| compound | space group | system | functional | result | experimental value |
|---|---|---|---|---|---|
| RbBa2I4Cl | I4/mcm | - | r2SCAN+rVV10 | atomic volume 40 Å³/atom | - |
| Na2CaTa2O7 | I4/mmm | - | HSE06 | atomic volume 13 Å³/atom | - |
| perovskite SrPdH3 | - | - | HSE06 | atomic volume 11 Å³/atom | - |
| Ba2MgCdTe4 | Pmc2_1 | temperature: 300, bands: hse06, carriers: electrons, doping: 19 | r2SCAN's bands fitted to HSE06's (with spin-orbit coupling) | electronic band gap used (HSE06 hybrid functional, spin-orbit effects included) 1.84 eV | - |
| Y2ON | P-6m2 | - | r2SCAN | atomic volume 17 Å³/atom | - |
| LaAsTe | P21/m | - | r2SCAN+D4 | E_f -1.5 eV atom⁻¹ | - |
| KNaAl2Te4 | I422 | - | r2SCAN, of the electrons alone, at long wavelengths | RI 2.436; n_max − n_min 0.282 | - |
| chalcopyrite CuInS2 | I-42d | - | HSE06 | calculated smallest valence-to-conduction band separation at the same k-point 1.20 eV | band gap = 1.53 eV (chalcopyrite, single crystal, 300 K, spectroscopic ellipsometry) |